RbAgCdSe₂ (I4̄m2, No. 119)
functional: MS-PBEl
remark: doubtful: it includes the strain energy of another functional's geometry
formation enthalpy: -0.67 eV per atom

NbMoAs₂ (Pc, No. 7), 2/2 SL
functional: r²SCAN
formation enthalpy: -0.51 eV per atom

Sc₄ZrTiO₂ (P6̄m2, No. 187), 1/1 SL
functional: TM
remark: doubtful: it includes the strain energy of another functional's geometry
formation enthalpy: -1.51 eV per atom

TiPtIn (P63/mmc)
functional: GGA-PBEsol
formation enthalpy: -0.60 eV per atom

IrNi₃ (Imm2, No. 44)
functional: GGA-PBEsol
formation enthalpy: 0.04 eV per atom

NaLiPbGeCl₆ (R3, No. 146)
functional: PET-OMat-S (machine-learned potential)
formation enthalpy: -1.48 eV per atom

TiRu₃Al₂ (Cmmm, No. 65)
functional: MS-B86bl
remark: doubtful: it includes the strain energy of another functional's geometry
formation enthalpy: -0.77 eV per atom

Mg₄Co₂Zn₃Cd₃ (R3̄m, No. 166), 1/1 SL
functional: optPBE-vdW
remark: doubtful: it includes the strain energy of another functional's geometry
formation enthalpy: 0.02 eV per atom

Zr6CN2 (P-31m)
functional: HSE
formation enthalpy: -1.11 eV per atom

YScC₃N₆ (P2₁/m, No. 11), 2/2 SL
functional: r²SCAN
formation enthalpy: -0.93 eV per atom

HfZrGa2Sn4 (Cmme), 2 + 2 superlattice
functional: r²SCAN
formation enthalpy: -0.12 eV per atom

Ac₂H₂ClFI₂ (R3m, No. 160), 2/2 SL
functional: PET-MAD-S 1.6+D3(BJ) (machine-learned potential)
formation enthalpy: -2.12 eV per atom

Ta₂Zr₂In₂AlGa (P4mm, No. 99), 1/1 SL
functional: r²SCAN
formation enthalpy: -0.25 eV per atom

Ag₄Si₂TeSSe₄ (Pmc2₁, No. 26), 2/2 SL
functional: HSE
formation enthalpy: -0.33 eV per atom

Ag₂B (P6₃/mmc, No. 194)
functional: AM05
remark: doubtful: it includes the strain energy of another functional's geometry
formation enthalpy: 0.71 eV per atom

Sr₄RhAu (P4/mmm, No. 123), 1/1 SL
functional: r²SCAN
formation enthalpy: -0.38 eV per atom

Ni₂PdPtSi₂ (P4mm, No. 99), 1/1 SL
functional: LDA
formation enthalpy: -0.72 eV per atom

BaAuSn (Pnma, No. 62)
functional: GGA-PBEsol
formation enthalpy: -0.73 eV per atom

D0a Cu₃Al
functional: r2SCAN+rVV10
formation enthalpy: -0.20 eV per atom
measured: Cu3Al (phase not stated): formation enthalpy = -16.8 kcal/mol (298 K)

Ti₂Cu₃ (I4/mmm, No. 139)
functional: HSE
remark: doubtful
formation enthalpy: -0.06 eV per atom
measured: formation enthalpy = -46.8 kJ/mol (calorimetry)

Zn2SiGeP2Sb2 (P1), 3 + 3 superlattice
functional: MACE-MPA-0 (machine-learned potential)
formation enthalpy: -0.11 eV per atom

Nb₂MoRu₄Ag (P4/mmm, No. 123)
functional: GGA-PBEsol
formation enthalpy: 0.02 eV per atom

Ti₂TaNbBi₂ (P4mm, No. 99), 1/1 SL
functional: HSE
formation enthalpy: -0.03 eV per atom

LiAgP₂ (Cc, No. 9)
functional: r²SCAN
remark: doubtful: it includes the strain energy of another functional's geometry
formation enthalpy: -0.26 eV per atom